DFT (LDA) gives ReTa2 (space group I4/mmm, tetragonal) a mean atomic volume of 16.1 A^3/atom. r2SCAN-L predicts that AuGeSb (space group F-43m) (+3% uniaxial strain along [110], other dimensions held) has a reflectance (589 nm) of 69.63 %, a n(589 nm) of 2.701, an absorption index k at 589 nm of 4.678, a n(193 nm) of 0.648 and an absorption index k at 193 nm of 2.118. MGGAC gives W2CoAl3 (space group R-3m) (-1.5% biaxial strain in the (0001) plane) a calculated band gap E_g of 0.00 eV. DFT-PBEsol predicts that AuIO2Sr2 (space group R-3m, rhombohedral) has a mean atomic volume of 24.2 A^3/atom. mBEEF predicts that PbS (space group Cmcm, orthorhombic) (pressurized to 8 GPa) has an optical transition energy (median) of 3.442 eV. DFT-HSE06 predicts that Co5Ge3Pd (space group Amm2, orthorhombic) has a calculated band gap E_g of 0.00 eV. DFT-PBEsol predicts that NW (space group Pnma, orthorhombic) has a DOS within ~0.2 eV of E_F of 0.403 states/eV per atom, a Hill shear modulus of 239.3 GPa, a polycrystalline Young's modulus (Hill) of 597.5 GPa, a Poisson's ratio (Voigt–Reuss–Hill average) of 0.249, a polycrystalline longitudinal elastic wave velocity v_l of 6.582 km/s and a transverse acoustic velocity v_T in polycrystalline form of 3.807 km/s. In the lab, NW (phase not stated) shows a Young's modulus of 390 GPa (single crystal). WC gives HgMoO4 (space group P2/c, monoclinic) a mean atomic volume of 12.8 A^3/atom. Experiment gives HgMoO4 (C2/c) a volume of 13.58 Å³/atom (diffraction). SevenNet-l3i5 (machine-learned potential) predicts that Ti2CoCuAl4 (space group R-3m) (-0.5% biaxial strain in the (11-20) plane) has an elastic strain energy of 0.353 meV per atom and a mean in-plane stress (negative in compression) of -0.812 GPa. DFT-HSE06 predicts that CaIr2Sn7 (space group I4/mmm, tetragonal) has a ΔH_f of -0.32 eV/atom. DFT-PBEsol predicts that AsB2In2P5 (space group I-4m2, tetragonal) has a mass density of 4.482 g cm⁻³, an average nearest-neighbour interatomic distance of 2.247 Å, an a-axis length of 3.356 Å, a unit-cell edge length c of 31.65 Å and an average distance from the B site to its 4 nearest neighbors of 2.000 Å. HSE06@PBE predicts that a 2D form of AgAs2BiSe6 (in the unit cell of AgP2BiSe6) has a calculated band gap E_g of 1.58 eV. DFT-HSE06 gives K4WO5 (space group I4) (+2% biaxial strain in the (110) plane) a calculated band gap E_g of 4.64 eV. DFT-PBEsol gives Ir7Pb (space group Fm-3m, cubic) a bulk modulus B of 324 GPa. DFT-r2SCAN gives Ag3Pd3Sn2 (space group R3m, rhombohedral) (+6.75% shear deformation between [0001] and [1-100]) a DOS within ~0.2 eV of E_F of 0.307 states/eV per atom, an elastic strain energy of 5.242 meV per atom and a shear stress component of 1.456 GPa. DFT-PBEsol gives FeSn (space group P6/mmm, hexagonal) a ΔH_f of -0.07 eV/atom. DFT-PBEsol gives AgIn4LiSi2Sr2 (space group Amm2, orthorhombic) a mean atomic volume of 23.3 A^3/atom. r2SCAN+SOC predicts that Ti3Ir (space group Fm-3m) (remark: not the ground state) has a DOS within ~0.2 eV of E_F of 0.666 states/eV per atom, a maximum local spin moment of 1.363 Bohr magnetons, a maximum absolute m_orb over all atomic sites of 0.043 Bohr magnetons and an energy difference ΔE with respect to the Pm-3n phase of -5.81 meV per atom. SCAN+rVV10 gives Cu2TiSe2Te (space group Imm2) an orientationally averaged effective hole mass (harmonic average) of 0.667 m_0. vdW-DF2 predicts that 1T-S2Ti has a bulk modulus B of 36 GPa. Experiment gives it a bulk modulus of 45.9 GPa (by x-ray diffraction under pressure). HSEsol predicts that CMn2Sn2Zr2 (space group I4/mmm, tetragonal) (in the unit cell of Mn2Zr2CGe2) (remark: doubtful: the run may have ended in a false, metastable or unconverged electronic or spin state) has a DOS within ~0.2 eV of E_F of 0.384 states/eV per atom, a spin polarisation of the electronic states near the Fermi level of 0.95 % and a maximum local spin moment of 1.850 Bohr magnetons. DFT-HSE06 predicts that Pt3Si3Ti2Zr (space group P3m1, trigonal) (-1% isotropic strain within the (0001) plane) has a calculated minimum direct energy gap of 2.255 eV, an orientationally averaged effective hole mass (harmonic average) of 0.606 m_0, an elastic strain energy of 3.884 meV per atom and a mean in-plane stress (negative in compression) of -3.458 GPa. PBEsol+D3(BJ) predicts that InBPSb (space group P2221) (remark: doubtful) has a DOS within ~0.2 eV of E_F of 0.467 states/eV per atom. DFT-PBEsol predicts that CrIr2 (space group I4/mmm, tetragonal) (in the unit cell of CrPt2) has a DOS within ~0.4 eV of E_F of 1.104 states/eV per atom, a maximum local spin moment of 1.111 Bohr magnetons, an E_MAE (easy axis > 0) of 0.059 meV per atom, a uniaxial magnetocrystalline anisotropy constant K_u (positive for easy axis) of 0.680 MJ/m³ and a μ_orb of the most magnetic element of 0.040 Bohr magnetons. AM05 gives F6InPd (space group P-1, triclinic) (uniaxially strained by +2.4% along [100]) (remark: doubtful: the average over energy may be far from the value at the Fermi level itself, and can even change the other way) a DOS within ~0.2 eV of E_F of 0.597 states/eV per atom. DFT (LDA) predicts that Cd4SSe3 (space group Pmm2, orthorhombic) (in the unit cell of Hg4SSe3) (remark: doubtful: the gap is so narrow that the bands may be inverted) has a conduction-band effective mass of 0.04 m_0. SevenNet-l3i5 (machine-learned potential) gives Co6NbNi3Ti2 (space group R3m, rhombohedral) (remark: without LO-TO splitting) a highest Γ-point phonon frequency of 270 cm^-1. DFT-PBEsol gives C6HfSi2Ti3 (space group P3m1, trigonal) (remark: doubtful) a conduction-band effective mass of 0.73 m_0. DFT-r2SCAN predicts that Mg3Zn3S2Se4 (space group Cm) has a ΔH_f of -1.20 eV/atom. MACE-MPA-0 (machine-learned potential) gives B2IrPdSc (space group I-4m2, tetragonal) (remark: without LO-TO splitting) a highest Γ-point phonon frequency of 502 cm^-1. PET-OMat-S (machine-learned potential) gives Cd4Se7TeZn4 (space group Pmm2, orthorhombic) a bulk modulus B of 47 GPa. DFT-PBEsol gives AgBa2NiSb2 (space group P-6m2, hexagonal) a mass density of 6.551 g cm⁻³, an average nearest-neighbour interatomic distance of 2.931 Å, an a-axis length of 4.579 Å, a unit-cell edge length c of 9.559 Å and an average distance from the Ag site to its 3 nearest neighbors of 2.644 Å.